{"formula": "PtSnF7", "sg": "C2/c", "xc": "r2SCAN+rVV10", "magnetic moment [μB/atom]": 0.00}
{"formula": "Pm3TlC", "sg": "Pm-3m, No. 221", "case": "(100) slab", "xc": "r2SCAN+rVV10", "surface energy [J/m2]": 1.14}
{"formula": "La2Th2Pu", "sg": "I4/mmm, No. 139", "xc": "r2SCAN+rVV10", "magnetic moment [μB/atom]": 0.00}
{"formula": "KFeO2", "sg": "Pna21, No. 33", "measured": "KFeO2 (Pbca): ordered moment = 3.91 μB (for Fe, neutron powder diffraction)", "xc": "r2SCAN+U", "largest atomic moment [μB]": 3.68, "magnetisation [T]": 0.00, "lead of parallel spins over the best other order [meV per magnetic atom]": -315}
{"formula": "Sn2VO3(BO3)", "sg": "P21/c, No. 14", "xc": "r2SCAN+rVV10", "formation energy [eV/atom]": -2.10}
{"formula": "Be6SiP2S", "sg": "P-4m2, No. 115", "case": "(101) slab", "xc": "r2SCAN+rVV10", "surface energy [J/m2]": 0.82}
{"formula": "LaYSnSe5", "sg": "Pmc21, No. 26", "case": "no spin", "xc": "r2SCAN+rVV10", "calculated band gap [eV]": 0.00}
{"formula": "Mn3Ni2N", "sg": "P4132, No. 213", "xc": "r2SCAN", "bulk modulus [GPa]": 150}
{"formula": "Zn2CoF6", "sg": "Pbcn, No. 60", "xc": "r2SCAN+U", "remark": "the magnetic order is undecided", "magnetic moment [μB/atom]": 0.33}
{"formula": "La2MoO6", "sg": "P-1, No. 2", "case": "(11-1) slab", "xc": "r2SCAN", "ionization potential [eV]": 4.66}
{"formula": "Sc2GaN3", "sg": "R3m, No. 160", "xc": "r2SCAN", "formation energy [eV/atom]": -1.51}
{"formula": "MnCu3Al4", "sg": "R-3m, No. 166", "case": "(10-17) slab", "xc": "r2SCAN", "surface energy [J/m2]": 1.47}
{"formula": "Ti3Mo18Re6Se32", "sg": "P1, No. 1", "xc": "r2SCAN", "largest atomic moment [μB]": 0.78}
{"formula": "Co2PdZn2", "sg": "P41212", "xc": "r2SCAN", "volume [Å³/atom]": 12.8}
{"formula": "Cu3GaO3", "sg": "C2/m, No. 12", "xc": "r2SCAN", "formation energy [eV/atom]": -1.02}
{"formula": "AgCuF3", "sg": "Pnma, No. 62", "xc": "r2SCAN+rVV10", "magnetic moment [μB/atom]": 0.00}
{"formula": "SrCaNi2O4", "sg": "I4/mmm, No. 139", "case": "no spin", "xc": "r2SCAN", "shear modulus [GPa]": 83.4, "Young's modulus [GPa]": 209}
{"formula": "Ta2Mn2Fe2Si5", "sg": "Ibam, No. 72", "xc": "r2SCAN", "magnetic moment [μB/atom]": 0.00}
{"formula": "Ba2La2NiAs4", "sg": "P2/m, No. 10", "xc": "r2SCAN", "magnetic moment [μB/atom]": 0.00}
{"formula": "Ge2ON2", "sg": "Cmc21", "xc": "r2SCAN", "calculated band gap [eV]": 3.39}
{"formula": "InB", "sg": "P21, No. 4", "xc": "r2SCAN", "density [g/cm³]": 5.94, "cohesive energy [eV/atom]": 4.20, "states at Fermi level [per eV per atom]": 0.15}
{"formula": "AuSb4P5", "sg": "P2/m, No. 10", "xc": "r2SCAN+rVV10", "volume [Å³/atom]": 24.9}
{"formula": "YFeOs", "sg": "P4122, No. 91", "xc": "r2SCAN", "largest atomic moment [μB]": 2.83, "magnetisation [T]": 0.56, "size of the spin polarisation at Fermi level [%]": 1, "lead of parallel spins over the best other order [meV per magnetic atom]": 53}
{"formula": "KLaV2O6", "sg": "C2, No. 5", "xc": "r2SCAN+U", "volume [Å³/atom]": 11.4}